## BaMg2 (space group P63/mmc)
DFT-r2SCAN results
volume per atom: 33.8 Å^3/atom
expt.: volume 34.04 Å³/atom (293 K, diffraction)

## Co3O5Si (space group Pmn21)
PBE+U results
volume per atom: 11.0 Å^3/atom

## Fe2MnNi5Pt4 (space group P4mm), +1.5% uniaxial strain along [001]
PET-OMat-S (machine-learned potential) results
volume per atom: 12.8 Å^3/atom

## CuMgO2 (space group Cmme)
DFT-PBEsol results
volume per atom: 9.3 Å^3/atom

## Mo2ReSe8W (space group Pmm2), -1% biaxial strain in the (010) plane
GFN1-xTB (tight binding) results
remark: doubtful: it relaxed to a cell whose proportions differ from the given one's by over 8%
volume per atom: 19.0 Å^3/atom

## silica (space group P3221), at 9 GPa
rigid-ion Morse (force field) results
volume per atom: 10.9 Å^3/atom
expt.: SiO2 (P3121) at ambient pressure: volume 12.62 Å³/atom (diffraction)

## cubic Ba2BiO6Ta (space group Fm-3m)
DFT-PBE results
volume per atom: 16.4 Å^3/atom

## In3GaS4 (space group P3m1)
PBE+D3(BJ) results
volume per atom: 24.9 Å^3/atom

## BiSbSe4 (space group P-6m2)
PBE+D3(BJ) results
volume per atom: 25.8 Å^3/atom

## TiMoTe4 (space group P-6m2), -3% biaxial strain in the (0001) plane
rev-vdW-DF2 results
volume per atom: 25.5 Å^3/atom

## EuScMn4P4 (space group P2/m), +0.8% uniaxial strain along [010]
SevenNet-0 (machine-learned potential) results
volume per atom: 16.1 Å^3/atom

## CoIr (space group R-3m), -2.4% biaxial strain in the (0001) plane
PET-OMat-S (machine-learned potential) results
volume per atom: 12.4 Å^3/atom

## GaAlP2 (space group R3m), +3% biaxial strain in the (0001) plane
PW91 results
volume per atom: 22.0 Å^3/atom

## AlCdInO4 (space group R3m), -0.5% uniaxial strain along [0001]
MACE-MPA-0 (machine-learned potential) results
volume per atom: 12.7 Å^3/atom

## Li2BiSbS4 (space group Pmma), at 1 GPa
DFT-PBE results
volume per atom: 20.7 Å^3/atom

## WTiV2O8 (space group Pm)
SevenNet-0 (machine-learned potential) results
volume per atom: 11.1 Å^3/atom

## AsCd2I (space group P3m1)
revPBE+D3 results
volume per atom: 33.6 Å^3/atom

## ordered Ga0.5In0.5N (space group P3m1)
DFT-PBE results
volume per atom: 13.9 Å^3/atom

## ordered GaP0.2As0.8 (space group R3m), +2% biaxial strain in the (0001) plane
DFT-PBE results
volume per atom: 23.9 Å^3/atom

## ferroelectric lithium tantalate, +1.2% biaxial strain in the (11-20) plane
DFT-PBEsol results
volume per atom: 10.6 Å^3/atom
expt.: unstrained LiTaO3 (R3c): volume 10.56 Å³/atom (diffraction)

## SeTe3WZr (space group P3m1), -2.25% uniaxial strain along [1-100]
rev-vdW-DF2 results
volume per atom: 26.3 Å^3/atom

## In (space group Im-3m)
SCAN results
volume per atom: 26.7 Å^3/atom
expt.: In (I4/mmm): volume 26.14 Å³/atom (diffraction)

## As2BIn (space group P-4m2), +1.5% biaxial strain in the (001) plane
DFT-PBE results
volume per atom: 21.3 Å^3/atom

## CSiSnZr (space group Pmn21)
MACE-MPA-0 (machine-learned potential) results
volume per atom: 16.8 Å^3/atom

## ordered Hg0.375Zn0.625Se (space group Pm)
DFT-PBE results
volume per atom: 26.2 Å^3/atom

## GeSi5 (space group C2/m), -2% uniaxial strain along [010]
PET-OMAD-S (machine-learned potential) results
volume per atom: 20.2 Å^3/atom

## ordered In0.5Ga0.5AlO3 (space group R3), -1.2% uniaxial strain along [0001]
DFT-PBEsol results
volume per atom: 9.6 Å^3/atom

## SiGe7 (space group P-43m)
DFT-PBEsol results
volume per atom: 22.6 Å^3/atom

## ordered In0.75Ga0.25Te (space group P3m1), -2% biaxial strain in the (0001) plane
r²SCAN+D3(BJ) results
volume per atom: 33.6 Å^3/atom

## hexagonal FeTe (space group P63/mmc), started as P63/mmc
DFT-PBEsol results
volume per atom: 17.3 Å^3/atom
expt.: volume 17.67 Å³/atom (diffraction)

## CdS2Sn (space group P-6m2)
DFT (LDA) results
volume per atom: 28.4 Å^3/atom

## copper indium diselenide (space group P-4m2), at 1 GPa
vdW-DF2 results
volume per atom: 28.0 Å^3/atom
expt.: CuInSe2 (I-42d) at ambient pressure: volume 24.26 Å³/atom (diffraction)